DFT results

tetragonal lanthanum tin selenide (La₂SnSe₄) (I-42d, No. 122)
functional: r²SCAN+rVV10
volume: 26.6 Å³ per atom

CaMg2CdS4 (Pmn21)
functional: r2SCAN
density: 2.71 g/cm³
energy above competing phases: 97 meV/atom
cohesive energy: 3.86 eV/atom

RbCu2TaSe4 (Ama2)
functional: r²SCAN+rVV10
density: 5.66 g/cm³
energy above competing phases: -14 meV/atom
cohesive energy: 4.39 eV/atom

monoclinic Mn-Fe-Be compound Mn₂FeBe₃ (C2/m, No. 12)
functional: r2SCAN
magnetic moment: 1.24 μB per atom

monoclinic europium zirconium niobium oxide (Eu₂ZrNb₂O₁₀) (C2/c, No. 15)
functional: r2SCAN
remark: the magnetic order is undecided
magnetic moment: 0.80 μB per atom

tetragonal Cs₃HMn₂P₂ (I4/mmm, No. 139)
functional: r2SCAN
largest atomic moment: 3.93 μB
magnetisation: 0.00 T
lead of parallel spins over the best other order: -398 meV per magnetic atom

monoclinic Zr-Co-Be compound ZrCo₂Be₂ (C2/m, No. 12)
functional: r2SCAN
largest atomic moment: 1.28 μB
magnetisation: 0.00 T
size of the spin polarisation at Fermi level: 0.0 %

monoclinic Zn(OH)₂ (zinc(II) hydroxide) (P2₁, No. 4)
functional: r²SCAN+rVV10
volume: 8.4 Å³ per atom
observed: Zn(OH)2 (P212121): volume 10.65 Å³/atom (5 K, diffraction)

hexagonal Lu-Pt-Sn compound LuPtSn (P-62m, No. 189)
functional: r²SCAN+rVV10
shear modulus: 63.6 GPa
Young's modulus: 164 GPa

ZrBeC (P-6m2)
functional: r2SCAN
volume: 10.4 Å³ per atom

rhombohedral silver scandium telluride (AgScTe₂) (R-3m, No. 166)
functional: r²SCAN+rVV10
volume: 26.4 Å³ per atom

TaO(AsO4) (C2)
functional: HSE06
theoretical band gap: 5.10 eV

rhombohedral barium iron chromium oxide (Ba₂Fe₄Cr₂O₁₁) (R3, No. 146), double counting: following, kelvin: 600
functional: PBEsol+DMFT at 600 K
magnetic ions' share of the states at the poorer edge of the gap by DMFT, taken as 0 if there is no gap or a wide band sets it: 28 %

orthorhombic GaTaO₄ (gallium tantalate) (Pnc2, No. 30)
functional: r²SCANh
volume: 10.6 Å³ per atom

CaBeZnAs2 (P3m1)
functional: r²SCAN+rVV10
volume: 19.2 Å³ per atom

CsCl-type IrGa (Pm-3m)
functional: PBE
shear modulus: 58 GPa
Young's modulus: 161 GPa

MnSiN2 (Pna21)
functional: PBE
density: 4.30 g/cm³
energy above competing phases: 53 meV/atom
cohesive energy: 5.44 eV/atom
observed: density 4.22 g/cm³ (β-NaFeO2 type, directly measured, not X-ray)

cubic sodium scandium indium fluoride (NaScIn₂F₆) (Fm-3m, No. 225)
functional: r2SCAN
theoretical least direct gap: 3.65 eV

tetragonal lithium barium copper sulfide (LiBaCuS₂) (I-4m2, No. 119)
functional: r2SCAN
magnetic moment: 0.00 μB per atom

tetragonal Cu₂ZnSiSe₄ (copper zinc silicon selenide) (I-4, No. 82)
functional: r²SCAN+rVV10
magnetic moment: 0.00 μB per atom

trigonal calcium magnesium manganese hydride (CaMg₂MnH₈) (P-3m1, No. 164)
functional: r2SCAN
density: 2.31 g/cm³
energy above competing phases: 26 meV/atom
cohesive energy: 2.62 eV/atom

orthorhombic FePO₄ (ferric phosphate) (Cmcm, No. 63)
functional: HSE06
theoretical band gap: 3.42 eV

tetragonal Fe-Co-Cu compound Fe₆Co₉Cu (P4/mmm, No. 123)
functional: r2SCAN
volume: 11.3 Å³ per atom

TiTe (P63/mmc)
functional: r2SCAN
bulk modulus: 59 GPa

CsLaMgTe2S (Cmcm)
functional: r2SCAN
magnetic moment: 0.00 μB per atom

U4BeSi3 (Pm)
functional: r2SCAN
magnetic moment: 0.00 μB per atom

TlCuTe (Pnma)
functional: HSE06
theoretical least direct gap: 1.35 eV

orthorhombic copper tungsten oxide (Cu₂WO₄) (Fmm2, No. 42)
functional: HSE06
volume: 13.3 Å³ per atom
observed: Cu2WO4 (P1): volume 12.58 Å³/atom (diffraction)

cubic iron cobalt silicide (Fe₉Co₄Si₃) (P-43m, No. 215)
functional: r2SCAN
volume: 10.9 Å³ per atom

rhombohedral thorium uranium oxide (Th₃UO₈) (R-3m, No. 166)
functional: r²SCAN+U
remark: the magnetic order is undecided
largest atomic moment: 1.74 μB
magnetisation: 0.13 T
lead of parallel spins over the best other order: 0.0 meV per magnetic atom

kesterite CZTSe
functional: r²SCAN+rVV10
bulk modulus: 67 GPa

monoclinic sodium calcium zirconium fluoride (NaCaZr₂F₁₁) (C2/m, No. 12)
functional: r2SCAN
volume: 15.6 Å³ per atom